| formula | symmetry | case | observed | theory | remark | volume [Å³/atom] |
|---|---|---|---|---|---|---|
| K3LaY2Te6 | C2/m | - | - | PBEsol | - | 35.4 |
| orthorhombic V2MoO8 | #35 | -1% biaxial strain in the (001) plane | unstrained V2MoO8 (Cmm2): volume = 13.18 Å³/atom (diffraction) | LDA | doubtful: it relaxed to a cell whose proportions differ from the given one's by over 8% | 12.2 |
| rutile plumbic oxide | - | -0.75% uniaxial strain along [100] | unstrained PbO2 (P42/mnm): volume = 13.88 Å³/atom (diffraction) | r2SCAN | - | 14.1 |
| trigonal InGa2P3 | #156 | -0.8% biaxial strain in the (0001) plane | - | r2SCAN | - | 21.8 |
| Ba4BiAs3O10 | P1 | - | - | PBEsol | - | 17.2 |
| orthorhombic Bi2S2BrI | #25 | - | - | SCAN+rVV10 | - | 32.7 |
| orthorhombic ScIrGa2 | #63 | -3% uniaxial strain along [010] | - | PET-OMat-S (machine-learned potential) | - | 17.0 |
| rhombohedral La4Mg3Ga | #166 | at 1 GPa | - | HSE06 | - | 29.3 |
| orthorhombic MoPt2 | #71 | +0.8% biaxial strain in the (100) plane | unstrained MoPt2 (Immm): volume = 14.77 Å³/atom (diffraction) | r²SCAN+SOC | - | 15.2 |
| orthorhombic Ti6Cd2Cu | #69 | +2.25% uniaxial strain along [010] | - | PET-MAD-S 1.6 (machine-learned potential) | - | 17.2 |
| Na2CaPbBr6 | R3 | - | - | PBEsol | - | 31.6 |
| rhombohedral BeZn4Se5 | #160 | - | - | r²SCAN+D3(BJ)-ATM | - | 21.4 |